{"formula": "B4Sb3P", "sg": "P-43m, cubic", "xc": "PBE+D3(BJ)", "calculated band gap [eV]": 0.82}
{"formula": "ordered LiTa0.5Nb0.5O3 (11-20)", "sg": "R-3, rhombohedral", "case": "thickness t = 7.8 Å", "xc": "HSE06@PBE", "calculated band gap [eV]": 4.63}
{"formula": "epsilon-hafnium dihydride (100)", "sg": "I4/mmm, tetragonal", "case": "thickness t = 6.9 Å", "xc": "optB88-vdW", "calculated band gap [eV]": 0.00}
{"formula": "YRu2Si2", "sg": "I4/mmm, tetragonal", "xc": "DFT (PBE)", "calculated band gap [eV]": 0.00}
{"formula": "SnGe2Se2Te", "sg": "P3m1", "case": "(11-20) surface, 6.2 Å film", "xc": "HSEsol", "calculated band gap [eV]": 0.99}
{"formula": "Mg2PbP2", "sg": "P-4m2", "xc": "PW91", "calculated band gap [eV]": 0.00}
{"formula": "alpha-molybdenum disilicide (110)", "case": "thickness t = 6.8 Å", "xc": "DFT (PBE)", "calculated band gap [eV]": 0.00}
{"formula": "ThS", "sg": "Fm-3m", "case": "(110) surface, 10.0 Å film", "xc": "DFT (r2SCAN)", "calculated band gap [eV]": 0.00, "measured": "bulk ThS (Fm-3m): band gap = 0 eV (a metal, no gap)"}
{"formula": "alpha-cristobalite-like carbon dioxide (101)", "case": "thickness t = 9.9 Å", "xc": "HSE03", "calculated band gap [eV]": 6.37}
{"formula": "rutile SnO2", "sg": "P42/mnm", "case": "(001) surface, 9.7 Å film", "xc": "DFT (PBE)", "calculated band gap [eV]": 0.54, "measured": "bulk SnO2 (rutile, P42/mnm): band gap = 3.54 eV (298 K, direct)"}
{"formula": "InAlAs2", "sg": "P3m1", "case": "(11-20) surface, 6.2 Å film", "xc": "MS2", "calculated band gap [eV]": 1.12}
{"formula": "Mn3Ge", "sg": "Pm-3m", "xc": "AM05", "calculated band gap [eV]": 0.00, "measured": "Mn3Ge (phase not stated): band gap = 0 eV (a metal, no gap)"}
{"formula": "beta-tin nitride (0001)", "case": "thickness t = 5.2 Å", "xc": "HSE06@PBE", "calculated band gap [eV]": 0.99, "measured": "bulk Sn3N4 (γ, spinel, Fd-3m): band gap = 1.55 eV"}
{"formula": "AlTaO4", "sg": "I41md", "case": "(110) surface, 6.9 Å film", "xc": "LAK", "calculated band gap [eV]": 4.06}
{"formula": "CaMg2", "case": "slab cut parallel to the (10-10) plane, approx. thickness 11 Å, Y instead of the outermost Ca", "xc": "DFT (PBEsol)", "calculated band gap [eV]": 0.00}
{"formula": "alpha-GeTe", "sg": "R3m", "xc": "DFT (PBE)", "calculated band gap [eV]": 0.56, "measured": "band gap = 0.6 eV (distorted rock salt)"}
{"formula": "CuAu-ordered Al0.5Ga0.5N", "sg": "P-4m2, tetragonal", "xc": "DFT (LDA)", "calculated band gap [eV]": 3.03}
{"formula": "SiGe3", "sg": "P-4m2", "xc": "hybrid DFT (HSE06)", "calculated band gap [eV]": 0.90}
{"formula": "ordered Cs0.75K0.25F", "sg": "Pm-3m, cubic", "xc": "DFT (r2SCAN)", "calculated band gap [eV]": 5.88}
{"formula": "Li4OI2", "sg": "I4/mmm, tetragonal", "case": "two-dimensional (2D) nanosheet, 1L", "xc": "HSE06@PBE", "calculated band gap [eV]": 5.44}
{"formula": "Hf3VSe8", "sg": "C2/m, monoclinic", "xc": "PBE+rVV10L", "remark": "doubtful", "calculated band gap [eV]": 0.00}
{"formula": "ordered PbTe0.5S0.5", "sg": "R-3m, rhombohedral", "xc": "HSEsol", "calculated band gap [eV]": 0.79}
{"formula": "GeSc2Se2Te2", "sg": "Imm2, orthorhombic", "xc": "DFT (LDA)", "calculated band gap [eV]": 0.19}
{"formula": "CdBiO2Br", "sg": "P21/m, monoclinic", "xc": "HSE06@PBE", "calculated band gap [eV]": 3.49, "measured": "CdBiO2Br (alloy, I4/mmm): band gap = 2.76 eV (nanostructure, diffuse reflectance)"}
{"formula": "N-phase sodium niobate", "xc": "DFT (LDA)", "calculated band gap [eV]": 2.70, "measured": "NaNbO3 (perovskite, Pbcm): band gap = 3.3 eV"}
{"formula": "ordered AlAs0.5Sb0.5", "sg": "R3m, rhombohedral", "xc": "WC", "calculated band gap [eV]": 0.56}
{"formula": "WMoSi4", "sg": "Cmmm", "case": "(010) surface, 15.7 Å film", "xc": "DFT (PBE)", "calculated band gap [eV]": 0.00}
{"formula": "InAl3B2As6", "sg": "P1", "xc": "DFT (PBE)", "calculated band gap [eV]": 0.27}
{"formula": "CuAg2TeS3I", "sg": "Cm, monoclinic", "xc": "hybrid DFT (HSE06)", "calculated band gap [eV]": 1.76}
{"formula": "Ti2PtNiSi2", "sg": "Pmc21", "xc": "revTPSS", "calculated band gap [eV]": 0.00}
{"formula": "SrBi2O6", "sg": "P-31m, trigonal", "xc": "HSEsol", "calculated band gap [eV]": 2.65, "measured": "optical gap = 2.0 eV (diffuse reflectance)"}
{"formula": "ZrSi", "case": "(010) film, about 10 Å thick, with Pt for the outermost Zr", "xc": "hybrid DFT (HSE06)", "calculated band gap [eV]": 0.00}